Crystal & Symmetry & System & experiment & Functional & Remark & Result \\
\hline
chalcostibite CuSbS2 & Pnma & +2.4% biaxial strain in the (100) plane & unstrained CuSbS2 (Pnma): thermal conductivity = 1.5 W/(m K) (300 K) & PET-OMat-S+D3(BJ) (machine-learned potential) & - & lattice thermal conductivity (κ$_{xx}$ + κ$_{yy}$ + κ$_{zz}$)/3 at 300 K 2.508 W m-1 K-1; mean κ$_{lat}$ of the monoisotopic crystal at T = 300 K 2.515 W m-1 K-1 \\
Sc$_{6}$O & No. 162 & under an applied pressure of 0.5 GPa & - & DFT-PBEsol & - & lowest q = 0 optical phonon frequency ν$_{opt}$ (minus sign if imaginary) 153.7 cm^-1 \\
VHfGe & No. 129 & - & - & MS2 & - & N(E) within ~0.4 eV of E$_{F}$ 0.456 states/eV per atom \\
cubic antiperovskite SnSr$_{3}$O & - & -0.8% uniaxial deformation along [001] & - & AM05 & without LO-TO splitting & highest phonon wavenumber at q = 0 (without LO–TO splitting) 256 cm^-1 \\